When cubic VN is calculated with LDA (VWN), the density of states within about 0.2 eV of the Fermi level is 0.834 states/eV per atom and the mean Fermi velocity is 4.302 10⁵ m/s.

We ran r²SCAN on Co2RuSi (No. 225) (remark: doubtful; without LO-TO splitting) and found that its highest zone-center phonon is 290 cm⁻¹.

When hexagonal ReB2 (-2% [1-100] uniaxial strain) is calculated with r²SCAN, the lowest optical phonon at the zone centre (negative if imaginary) is 153.1 cm⁻¹.

We ran MACE-MPA-0 (machine-learned potential) on half-Heusler DyNiSb and found that its volume is 21 Å³ per atom. Experimentally, it has a volume of 20.92 Å³/atom (diffraction).

When Sn3GeO8 (No. 65) (-1% [010] uniaxial strain) is calculated with PBEsol, the longest distance from Sn to its first shell of neighbours is 2.082 Å and the mean transverse strain is 0.115 %.

We ran PBEsol on GaInN2 (No. 166) (biaxial ε_∥ = -1.2%, (0001) plane) and found that its calculated band gap is 0.6 eV. In experiments on In0.5Ga0.5N (alloy, wurtzite, P63mc), the band gap is 1.75 eV (film, 295 K, optical absorption).

When Li3PS2Se2 (No. 42) is calculated with HSE06@PBE (remark: doubtful: the step to a band edge, which was taken from another method's bands, may not hold here), the calculated smallest direct gap is 2.814 eV.

When AuCuBr2 (No. 160) (at 1.5 GPa) is calculated with SevenNet-0 (machine-learned potential), the volume is 25 Å³ per atom.

When W3MoCrN5 (No. 156) is calculated with PBEsol, the density of states within about 0.2 eV of the Fermi level is 0.632 states/eV per atom and the spin polarisation near the Fermi level is 13.32 %.

When In5Ga3Se6S2 (No. 156) (-0.8% [0001] uniaxial strain) is calculated with PBE+D3(BJ), the mean transverse strain is 0.098 %.

We ran PET-MAD-S 1.6 (machine-learned potential) on HfTaTi2Si4 (Pmmm) and found that its volume is 16 Å³ per atom.

When 2H-Si is calculated with modified Tersoff (force field) (remark: without LO-TO splitting), the highest zone-center phonon is 620 cm⁻¹. In the lab, it shows a highest zone-centre phonon of 516 cm⁻¹ (4-layer polytype, powder, Raman at room temperature).